Computed values

[r2SCANh] Si16C15N (space group Pm): volume = 10.3 Å³/atom
[DFT-r2SCAN] FeSi-type RhSn, (201) surface plane: surface energy = 1.17 J/m2
[r2SCAN+rVV10] Mg₂In₂SeS₄ (space group No. 164): energy of formation = -1.12 eV/atom
[DFT-PBEsol] MgAuIn (space group No. 216): energy of formation = -0.41 eV/atom
[DFT-r2SCAN] Fe₇Pt (space group No. 229): energy of formation = -0.12 eV/atom
[r2SCANh] TlAl₁₅Sn₈O₃₂ (space group No. 1): theoretical band gap = 3.10 eV
[DFT-r2SCAN] Yb₂PaN₃ (space group No. 12): density = 11.72 g/cm³, energy above competing phases = -96 meV/atom, cohesive energy = 5.93 eV/atom
[DFT-HSE06] SrAg₂V₄O₁₂ (space group No. 125): theoretical band gap = 3.32 eV
[DFT-r2SCAN] CaYAlHfO₆ (space group No. 2): density = 6.26 g/cm³, energy above competing phases = 40 meV/atom, cohesive energy = 6.93 eV/atom
[DFT-r2SCAN] Mg₂OsSi (space group No. 194): volume = 16.8 Å³/atom
[DFT-HSE06] Mg₃SiO₄F₂ (space group No. 2): volume = 10.2 Å³/atom; vs measured: Mg3SiO4F2 (Pnma): volume 10.38 Å³/atom (296 K, diffraction)
[DD-r2SCANH with spin-orbit coupling] Ca₄Sc₇HfZr₄AsS₂₃ (space group No. 1): excess of the least direct gap over the band gap by DD-r2SCANH = 0.03 eV
[MS2] Y2Pt5Ga4 (space group P-3m1): energy of formation = -0.91 eV/atom
[DFT-r2SCAN] tetragonal Ba2YCu3O6 (space group P4/mmm): volume = 14.0 Å³/atom; vs measured: volume 14.75 Å³/atom (diffraction)
[DFT-r2SCAN] NiAs-type barium oxide: volume = 21.1 Å³/atom
[DFT-r2SCAN] BeGeO₃ (space group No. 185): energy of formation = -2.16 eV/atom